Computed values

| Formula | Space group | System | measured | Method | Volume [Å³/atom] |
|---|---|---|---|---|---|
| CdSn3O4 | P4mm | - | - | PBE+D3(BJ) | 18 |
| GeO2 | C2/c | - | GeO2 (P42/mnm): volume = 9.21 Å³/atom (diffraction) | PBEsol | 13 |
| BaCo2AsPO8 | R3 | - | - | PBE | 13 |
| Ni₂PdPtGe₄ | Pm | - | - | r2SCAN | 15 |
| PbTiBa₂O₆ | Amm2 | - | - | r2SCAN | 15 |
| PbSi₄C₇ | P6̄ | - | - | LDA | 13 |
| Co₅NbTa₂Ti₂ | P4/mmm | (110) plane strained biaxially by -3% | - | vdW-DF | 14 |
| GeHfCSn | P3m1 | - | - | MACE-MPA-0 (machine-learned potential) | 20 |
| PbMgS₂ | Pmmn | - | - | MACE-MPA-0 (machine-learned potential) | 23 |
| Ti₃N₂O₃ | Cm | (010) plane strained biaxially by -1% | - | PET-OMAD-S (machine-learned potential) | 11 |
| SnGeO₄ | Pmn2₁ | uniaxial strain ∥ [100]: -1% | - | PET-OMAD-S (machine-learned potential) | 11 |
| WTa₃ZrC₅ | Cm | (010) plane strained biaxially by +1.5% | - | PBEsol | 11 |
| NiAs-type CuSn | - | - | volume = 19.33 Å³/atom (diffraction) | PBEsol | 18 |
| PtMnAs | P6̄2m | spin-unpolarized | - | PBE | 15 |
| cubic SrHfO3 | Pm-3m | at 12 GPa | - | PBE | 13 |
| cubic cadmium telluride | - | - | volume = 34.01 Å³/atom (diffraction) | optB88-vdW | 36 |